RbPbPS4 (P212121): theory against experiment

Volume. Calculations give 26.52 Å³/atom with r2SCAN+rVV10 and 27.72 Å³/atom with r2SCAN. In the lab it is 26.44 Å³/atom (153 K, diffraction).